crystal & symmetry & system & observed & method & remark & result \\
\hline
tetragonal AlGaRe2Si2 & No. 99 & superlattice with 1/1 periodicity & - & PET-OMAD-S (machine-learned potential) & - & Debye temperature from elastic wave velocities 507.3 K \\
hexagonal TaNbS$_{4}$ & No. 187 & (3+3) SL & - & HSE06+D3(BJ) & - & volume per atom 17.9 Å^3/atom \\
tetragonal NaPoS$_{2}$ & No. 141 & - & - & MS2 & doubtful: it includes the strain energy of another functional's geometry & formation enthalpy -0.56 eV/atom \\
trigonal MnCdSe$_{2}$ & No. 164 & (3+3) SL & - & MACE-MPA-0 (machine-learned potential) & not the ground state & formation enthalpy -0.43 eV/atom \\
cubic Zr$_{3}$In & No. 223 & - & - & PET-OMAD-S (machine-learned potential) & - & formation enthalpy -0.26 eV/atom \\
orthorhombic Ce$_{2}$IrPtSi$_{2}$ & No. 44 & (1+1) SL & - & PET-OMat-S (machine-learned potential) & - & K$_{0}$ 120 GPa \\
BaSrMgZnN & Pmmm & 3 + 3 superlattice & - & GGA-PBEsol & - & average DOS within approximately ±0.4 eV of the Fermi level 0.649 states/eV per atom \\
tetragonal VPt$_{4}$ & No. 87 & - & - & r²SCAN & - & formation enthalpy -0.39 eV/atom \\
tetragonal SrNiRuGe$_{2}$ & No. 119 & - & - & r²SCAN & - & calculated bandgap energy 0.00 eV \\
α-ditantalum carbide & - & - & - & HSEsol & - & K$_{0}$ 291 GPa \\
monoclinic ZrTi$_{2}$NiSi$_{4}$ & No. 6 & - & - & SevenNet-0 (machine-learned potential) & - & formation enthalpy -0.67 eV/atom \\
alpha-molybdenum monoboride & - & - & volume 10.23 Å³/atom (diffraction) & r²SCAN & - & volume per atom 10.3 Å^3/atom \\
monoclinic Cs$_{2}$BiSbTe$_{4}$ & No. 6 & (1+1) SL & - & GGA-PBEsol & - & effective mass of electrons 0.14 m0 \\
VSeS & P-3m1 & 2 + 2 superlattice & - & r2SCAN+D3(BJ) & - & volume per atom 18.4 Å^3/atom \\
tetragonal Ag$_{2}$AlFeS$_{4}$ & No. 82 & - & - & SevenNet-l3i5 (machine-learned potential) & - & isotropic shear modulus μ (Hill approximation) 15.51 GPa; isotropic Young's modulus in the Voigt–Reuss–Hill (VRH) scheme 42.57 GPa; elastic stiffness c11 70.94 GPa; elastic stiffness c12 50.75 GPa; elastic stiffness c13 47.51 GPa; elastic stiffness c33 66.77 GPa \\
orthorhombic Ta$_{3}$Al & No. 63 & - & Ta3Al (phase not stated): formation enthalpy -37.2 kJ/mol (298 K, Knudsen effusion mass spectrometry) & rSCAN & - & formation enthalpy -0.19 eV/atom \\
orthorhombic La$_{2}$Co$_{2}$Si$_{3}$Ge$_{3}$ & No. 31 & (2+2) SL & - & r²SCAN & - & average DOS within approximately ±0.4 eV of the Fermi level 0.353 states/eV per atom \\
chalcopyrite zinc tin diarsenide & No. 122 & - & formation enthalpy -58.6 kJ/mol & HSE & - & formation enthalpy -0.27 eV/atom \\
tetragonal Y$_{6}$Ru$_{4}$ZnCd & No. 123 & (1+1) SL & - & PET-OMAD-S (machine-learned potential) & - & formation enthalpy -0.35 eV/atom \\
TaNb3Co2Ni2 & I4mm & 1 + 1 superlattice & - & SevenNet-l3i5 (machine-learned potential) & - & formation enthalpy -0.16 eV/atom \\
trigonal TiMoS$_{2}$Se$_{2}$ & No. 156 & - & - & LDA & - & calculated bandgap energy 0.00 eV \\
monoclinic Sc$_{3}$BiSbTe & No. 13 & (2+2) SL & - & GGA-PBEsol & - & formation enthalpy -0.98 eV/atom \\
cubic HfAuGa & No. 216 & - & - & r²SCAN & - & volume per atom 20.0 Å^3/atom \\
Cr4Fe2AlGa & Pmmn & 2 + 2 superlattice & - & r²SCAN & - & average distance from Ga to its 14 nearest neighbors 2.618 angstrom \\